Q: What does MEAM (force field) give for NiPt (P-6m2, no. 187) (+1.2% uniaxial strain parallel to [0001])?
A: The atomic volume is 13.3 Å³/atom.

Task: estimate the LDA result for Br3Cl3Cs2Sn2 (P-4m2, no. 115) (+1.2% uniaxial strain parallel to [100]).
Answer: strain energy E_s 0.489 meV/atom and longitudinal stress in uniaxial tension (+) or compression (−) 0.447 GPa

Task: estimate the PBE result for AlIn2N6Sc3 (P3m1, no. 156).
Answer: formation energy per atom -0.97 eV/atom

Task: estimate the GW (G0W0@PBEsol) result for ZrS2 (P-3m1) (-1.5% biaxial strain in the (0001) plane, other dimensions held).
Answer: calculated minimum direct band gap 2.202 eV

Task: estimate the r2SCAN result for Pb2TiHfO6 (P4/mmm) (at 8 GPa).
Answer: calculated minimum direct band gap 1.997 eV

Q: What does PBE give for MgNi2AgGe2 (Pmn21)?
A: The atomic volume is 15.3 Å³/atom.

Task: estimate the PBE result for CuO6V2 (C2/m, no. 12) (remark: doubtful).
Answer: CBM effective mass 5.69 m0

Task: estimate the PBEsol result for Al7PtTi4 (Pmmm, no. 47).
Answer: electronic DOS in a window of about ±0.4 eV centered on the Fermi energy 0.570 states/eV per atom

Q: What does r2SCAN give for Ge7C (P3m1) (remark: doubtful: the k-mesh, or the interpolation on it, may be too coarse)?
A: The electronic DOS in a window of about ±0.2 eV centered on the Fermi energy is 0.062 states/eV per atom.

Q: What does PBEsol give for BaCaGa4O8 (Imm2, no. 44) ((001) biaxial strain, ε = -1%)?
A: The unit-cell parameter a is 8.112 Å, the unit-cell parameter b is 9.066 Å, the c is 5.201 Å, the theoretical density is 5.073 g/cm^3, the average nearest-neighbor distance is 1.943 Å and the minimum first-shell distance around Ga is 1.839 Å.
When BaCaGa4O8 (Imm2) is measured, a = 8.254, b = 9.208, c = 5.161 Å (293 K, diffraction, on the paper's own axes).

Task: estimate the PBEsol result for MoP (P-6m2, no. 187).
Answer: electronic DOS in a window of about ±0.2 eV centered on the Fermi energy 0.384 states/eV per atom and average electron speed at the Fermi level 6.309 10⁵ m/s

Q: What does LDA give for AgSe (C2/c)?
A: The minimum Ag–neighbor distance d_min is 2.527 Å.